Simulation summary

compound & space group & case & theory & remark & result & experimental value \\
\hline
Si$_{3}$C$_{2}$Ge & I$\bar{4}$m2 & (100) facet, 8.1 Å slab & GGA-PBE & - & work function 4.6 eV & - \\
Ni$_{2}$Pd$_{4}$Ge$_{3}$ & Amm2 & - & SCAN & doubtful: the k-mesh, or the interpolation on it, may be too coarse & density of states within about 0.4 eV of the Fermi level 0.297 states/eV per atom & - \\
aluminum phosphide (AlP) & I$\bar{4}$m2 & Pb substituting for Al (Pb$_{Al}$), -2% biaxial strain in the (001) plane, 1/16 doping & r²SCAN & doubtful & net spin moment of the cell 0.926 μB & - \\
Zn$_{3}$Al$_{5}$Au$_{4}$ & P$\bar{4}$2m & - & GGA-PBE & - & density of states within about 0.4 eV of the Fermi level 0.348 states/eV per atom & - \\
Pt3Hg & Pm-3m & - & r²SCAN+rVV10 & doubtful: it includes the strain energy of another functional's geometry & energy of formation 0.0 eV/atom & - \\
rock salt titanium nitride & - & Bi substituting for Ti (Bi$_{Ti}$), 1 out of 16 & GGA-PBE & - & substitution energy 8.9 eV & - \\
ZnCd$_{4}$Te$_{5}$ & Imm2 & - & GGA-PBE & - & lattice constant a 4.611 Å; lattice constant b 23.10 Å; lattice constant c 6.533 Å; density 5.503 g/cm³; mean distance to the nearest neighbour 2.790 Å; shortest distance between two atoms 2.683 Å & - \\
NbTaDy$_{2}$O$_{8}$ & P2 & - & MACE-MPA-0 (machine-learned potential) & - & energy of formation -3.4 eV/atom & - \\
Cu$_{5}$Ag$_{3}$O$_{4}$ & P2/m & neutral Ag monovacancy (V$_{Ag}$) (site 2 of 3), relative to the pure elements, supercell of 24 atoms & PET-OMat-S (machine-learned potential) & - & defect formation energy 0.3 eV & - \\
Cr$_{2}$ThB$_{6}$ & Immm & F substituting for B (F$_{B}$) (site 2 of 2), 8.33% F doping & GGA-PBEsol & - & density of states within about 0.4 eV of the Fermi level 0.451 states/eV per atom & - \\
cristobalite-type BPO4 & I-4 & - & LDA & - & volume 10 Å³/atom & volume = 10.38 Å³/atom (diffraction) \\
AlGaSc$_{3}$N$_{5}$ & Cm & - & GGA-PBEsol & - & density 4.846 g/cm³; mean distance to the nearest neighbour 2.125 Å; lattice constant a 10.12 Å; lattice constant b 3.076 Å; lattice constant c 7.551 Å; β of the conventional cell 118.4 ° & - \\